How well do first-principles methods describe LiMnO4 (Cmcm)?

Volume
- measured: 12.27 Å³/atom (diffraction)
- calculated, HSE06 hybrid DFT: 12.48 Å³/atom
- calculated, r2SCAN+U: 11.88 Å³/atom
- calculated, the RPA on the volume (on PBEsol's orbitals): 12.31 Å³/atom
- calculated, DFT (PBE): 13.01 Å³/atom
- calculated, PET-OMat-S (machine-learned potential): 12.99 Å³/atom
- calculated, r2SCAN meta-GGA: 11.88 Å³/atom
- calculated, DFT (PBEsol): 11.94 Å³/atom
- calculated, r2SCAN+rVV10: 11.47 Å³/atom
- calculated, BLYP: 13.41 Å³/atom